r2SCAN predicts that the Y₃CuGe₃ (110) surface (Imm2, orthorhombic) has a WF of 3.66 eV. In the lab, Ta2C (P-3m1) shows a volume of 13.77 Å³/atom (293 K, diffraction). r2SCAN gives α-tantalum hemicarbide (P3̄m1, trigonal) (nonmagnetic calculation) a V/N of 13.8 A^3/atom. r2SCAN predicts that the Sc₄Pd₃In (011̄5) surface (R3̄m, rhombohedral) has a WF of 3.65 eV. r2SCAN+U+rVV10 predicts that the Zn₂V₄O₉ (001) surface (P1̄, triclinic) (remark: may be polar) has a surface energy γ of 1.32 J/m^2. r2SCAN+rVV10 predicts that the GeI₂Cl (331̄) surface (C2/m, monoclinic) has a surface energy γ of 0.10 J/m^2. r2SCAN+rVV10 gives InSi₂Sb (I4̄2d, tetragonal) a crystal density of 4.48 g/cm^3, an E_hull (compound itself excluded from the hull) of 316 meV/atom and a cohesion energy of 3.55 eV atom⁻¹. r2SCAN+rVV10 gives monoclinic strontium orthosilicate an electron effective mass for density of states calculations of 0.45 m_0, a hole density-of-states effective mass of 5.22 m_0, a minimum energy separation to the next conduction band for states near the CBM of 0.87 eV, a minimum directional electron effective mass of 0.41 m_0, a heaviest principal electron mass of 0.50 m_0 and an energy separation between the CBM and the opposite-spin conduction band edge of 0.00 eV. G0W0 from r2SCAN (with r2SCAN's spin-orbit coupling added) gives ordered W₀.₇₅Mo₀.₂₅Se₂ (P6̄m2, hexagonal) a calculated smallest direct gap from G0W0 with spin-orbit coupling of 1.50 eV and a calculated difference between the direct and fundamental band gaps (G0W0+SOC) of 0.18 eV. r2SCAN+rVV10 gives HgCd₄Ga₂Se₈ (I4̄m2, tetragonal) a bulk modulus B_0 of 45 GPa. r2SCAN+rVV10 predicts that NaTbZnSe3 (Cmcm) has a ΔE_f of -1.53 eV atom⁻¹. HSE06 with spin-orbit coupling where it matters, over all directions predicts that PbSb2O6-type strontium metaantimonate (P3̄1m, trigonal) has an electron effective mass m* of 0.42 m_0. r2SCAN gives Nb₁₀C₇ (C2/m, monoclinic) a ΔE_f of -0.61 eV atom⁻¹. r2SCAN predicts that Tm₃Ni₆Si₂ (Im3̄m, cubic) has a ΔE_f of -0.71 eV atom⁻¹. r2SCAN+rVV10 gives ruthenium tetraboride (RuB₄) (Pnnm, orthorhombic) a crystal density of 5.86 g/cm^3, an E_hull (compound itself excluded from the hull) of 174 meV/atom, a cohesion energy of 6.39 eV atom⁻¹ and a total density of states (TDOS) at E_F of 0.20 per eV per atom. r2SCAN gives ordered Sn₀.₅Ge₀.₅S (Pmc2₁, orthorhombic) a V/N of 23.6 A^3/atom. Measurements on PbBi2S4 (Pnma) find a density of 7.04 g/cm³ (galenobismutite). r2SCAN+rVV10 gives galenobismutite (PbBi₂S₄) a crystal density of 7.17 g/cm^3, an E_hull (compound itself excluded from the hull) of -4 meV/atom and a cohesion energy of 3.43 eV atom⁻¹. r2SCAN gives Ni2TiSi (P63/mmc) (face: (0 0 1)) a surface energy of the most stable (001) termination of 2.31 J/m^2. HSE06 predicts that AgGaAl₄S₈ (P4̄2m, tetragonal) has a ΔE_f of -1.03 eV atom⁻¹. RPBE gives KPbBi (Imm2, orthorhombic) (remark: on (001)) a RPBE electric double-layer capacitance of 11.1 μF/cm² and a RPBE potential of zero charge U_PZC of -2.15 V. HSE06 gives orthorhombic Sm(CO₃)(OH) (P2₁2₁2₁, orthorhombic) (remark: 4f levels left out) a calculated lowest direct bandgap of 7.37 eV and a calculated electronic band gap E_g with SOC included of 7.33 eV. r2SCAN gives farringtonite magnesium phosphate (P2₁/c, monoclinic) a net spin moment of 0.00 μB per atom. PBEsol gives orthorhombic dicobalt silicide a Wulff-averaged surface energy of 2.606 J/m^2, a percentage of total facet area from the dominant form in the equilibrium morphology of 29 %, a flatness of the minimum-surface-energy crystal shape of 1, a particle elongation (Gibbs–Wulff construction) of 1.03, a sphericity of the equilibrium crystal shape of 0.94 and an E_f of a 5 nm nanoparticle of -0.324 eV atom⁻¹. When Fe3Al (Fm-3m) is measured, the density is 6.7 g/cm³. r2SCAN predicts that Fe3Al (P63/mmc) has a crystal density of 6.59 g/cm^3, an E_hull (compound itself excluded from the hull) of 50 meV/atom, a cohesion energy of 4.53 eV atom⁻¹ and a total density of states (TDOS) at E_F of 0.46 per eV per atom. HSE06 gives CuIn₃Sb₂Te₂ (C2, monoclinic) a calculated lowest direct bandgap of 0.57 eV and a calculated electronic band gap E_g with SOC included of 0.40 eV.